ordered KBr$_{0.5}$I$_{0.5}$ (No. 123), +6.75% shear strain between [100] and [001] / WC / calculated lowest direct bandgap: 3.281 eV
CaCdCo$_{4}$O$_{8}$ (No. 216), -2% biaxial strain in the (001) plane / mBJ (remark: doubtful) / calculated lowest direct bandgap: 0.199 eV
KScO$_{2}$ (No. 166) / DFT (LDA) / mean atomic volume: 13.0 Å³/atom
Pb$_{3}$Sn$_{2}$ZnS$_{6}$ (No. 99), at 0.5 GPa / HSEsol / calculated lowest direct bandgap: 0.535 eV
ZrSnS$_{4}$ (No. 156) / r2SCAN+D3(BJ) / a: 3.665 Å / length of lattice vector c: 11.85 Å / D$_{calc}$: 4.075 g cm⁻³ / mean distance to the closest neighbouring atom: 2.566 Å
MnPtNi2 (Pmm2), -2% biaxial strain in the (001) plane / DFT (LDA) / magnetic moment per atom: 1.08 μB per atom
ordered Sn$_{0.5}$Si$_{0.5}$C (No. 115), +0.5% biaxial strain in the (100) plane / PET-OMat-S (machine-learned potential) / mean atomic volume: 13.3 Å³/atom
RuPd$_{2}$NiGe$_{2}$ (No. 115), +0.5% biaxial strain in the (001) plane / DFT (r2SCAN) / density of states within about 0.2 eV of the Fermi energy: 0.701 states/eV per atom / strain energy: 0.327 meV per atom / mean biaxial stress (tension positive): 0.814 GPa
InGaAl2O6 (Cm) / DFT (PBEsol) / calculated lowest direct bandgap: 2.961 eV
CdZn$_{2}$S$_{3}$ (No. 156), -3% uniaxial strain along [11-20] / DFT (PBE) / a: 3.955 Å / length of lattice vector c: 19.68 Å / D$_{calc}$: 4.320 g cm⁻³ / mean distance to the closest neighbouring atom: 2.377 Å / shortest bond length from Cd to its first coordination sphere: 2.501 Å / longest Cd–neighbour distance in the first coordination sphere: 2.548 Å
GeBiSbS$_{4}$, sheet, +1% biaxial strain in its plane / DFT (PBEsol) (remark: doubtful) / ionization potential (IP): 5.81 eV
Ti$_{2}$SnO$_{6}$ (No. 5), -1% biaxial strain in the (001) plane / PBE0 / calculated electronic band gap: 6.10 eV
LiFe2ZnAs2 (P4mm) / DFT (PBE) / formation enthalpy: -0.26 eV atom⁻¹
RuNiCu (No. 156) / DFT (LDA) / density of states within about 0.2 eV of the Fermi energy: 1.134 states/eV per atom
tetragonal SrTiO3 (I4/mcm) / DFT (PBE) / mean atomic volume: 12.2 Å³/atom [observed: volume = 11.84 Å³/atom (diffraction)]
Au$_{2}$O$_{3}$ (No. 43) / DFT (PBEsol) / mean atomic volume: 13.1 Å³/atom [observed: volume = 12.95 Å³/atom (diffraction)]
FeBiI (No. 31) / SevenNet-l3i5 (machine-learned potential) / formation enthalpy: 0.14 eV atom⁻¹
Sr2CaTi2O7 (I4mm), +2.25% biaxial strain in the (100) plane / revPBE / orientationally averaged effective hole mass (harmonic average): 1.504 m₀
ordered In$_{0.75}$Ga$_{0.25}$Te$_{0.5}$Se$_{0.5}$ (No. 156), +0.8% biaxial strain in the (0001) plane / r2SCAN+D3(BJ) / out-of-plane strain normal to (0001): -0.533 %
CuAlTe$_{2}$, sheet, +3% uniaxial strain in its plane, at right angles to a shortest lattice vector / optB88-vdW / EA: 3.92 eV
Ge$_{5}$Si$_{2}$C (No. 156), +1% biaxial strain in the (0001) plane, other dimensions held / GFN1-xTB (tight binding) / density of states within about 0.2 eV of the Fermi energy: 0.169 states/eV per atom / strain energy: 2.931 meV per atom / mean biaxial stress (tension positive): 2.124 GPa
Ti4WCN4 (Imm2) / SevenNet-0 (machine-learned potential) / min. optical phonon freq. at Γ (imag. as negative): 56.96 cm-1
Na (No. 194) / DFT (PBEsol) / min. optical phonon freq. at Γ (imag. as negative): 52.04 cm-1
ordered In$_{0.25}$Ga$_{0.75}$P (No. 8), +2.4% biaxial strain in the (100) plane / DFT (LDA) / orientationally averaged effective hole mass (harmonic average): 0.208 m₀